crystal	space group	system	theory	remark	result	measured
AlIn3S6	No. 8	at a pressure of 6 GPa	HSE06+D3	doubtful: two programs disagree under rVV10	calculated smallest valence-to-conduction band gap at the same k-point 1.411 eV	-
AlGaCa2	No. 63	-	DFT (PBEsol)	-	Debye temperature from elastic wave velocities 359.8 K	-
PtPd2Ta	No. 123	constrained to the VPd2Pt lattice	r2SCAN meta-GGA	without LO-TO splitting	ω_max(Γ) 225 cm^-1	-
Bi2InTlS4	No. 166	periodic 1/1 multilayer	r2SCAN meta-GGA	doubtful: the gap is so narrow that the bands may be inverted	effective mass of electrons 0.15 m_0	-
AlGa3P3Sb	No. 160	constrained to the Ga3AlP3As lattice	r2SCAN meta-GGA	without LO-TO splitting	ω_max(Γ) 490 cm^-1	-
NiRuMoW	No. 47	-	DFT-LDA	doubtful: it includes the strain energy of another functional's geometry	E_f -0.01 eV per atom	-
SnGe5	No. 44	+1.5% isotropic strain within the (010) plane	rSCAN	-	density of states N(E) averaged over approximately EF ± 0.2 eV 0.018 states/eV per atom	-
HfMnF6	No. 148	constrained to the MnTiF6 lattice	r2SCAN+rVV10	-	max. atomic spin moment ms 4.403 Bohr magnetons	-
Cu2WTi5	No. 139	-	PET-OMat-S (machine-learned potential)	-	frequency of the lowest Γ-point optical mode (negative values denote imaginary frequencies) 63.69 cm^-1	-
Sr3Li	Pm-3m	-	SCAN	doubtful: it includes the strain energy of another functional's geometry	enthalpy of mixing ΔH_mix with respect to pure Fm-3m strontium and Fm-3m lithium 69.89 meV/atom	-
Rh2PtGa	P4/mmm	-	DFT (PBEsol)	-	density of states N(E) averaged over approximately EF ± 0.2 eV 0.850 states/eV per atom; average vF 3.886 10⁵ m/s; shear modulus (VRH average) 87.23 GPa; VRH Young's modulus 234.1 GPa; elastic stiffness constant C11 319.4 GPa; elastic stiffness constant C12 191.3 GPa	-
GaZn2Ti3	No. 123	-	HISS	-	calculated band gap Eg 0.00 eV	-
F	No. 166	-	rVV10	doubtful: two programs disagree under rVV10	V/N 14.2 Å³ per atom	-
SnNb4Zr4Ge3	No. 38	-	r2SCAN meta-GGA	-	average distance between Ge and its 9 nearest neighbours 2.825 angstrom	-
fcc Pd	-	+0.8% uniaxial strain parallel to [111]	DFT (PBEsol)	-	V/N 14.6 Å³ per atom	unstrained Pd (Fm-3m): volume = 14.71 Å³/atom (diffraction)
PdRhHf4	No. 123	-	r2SCAN meta-GGA	-	E_f -0.58 eV per atom	-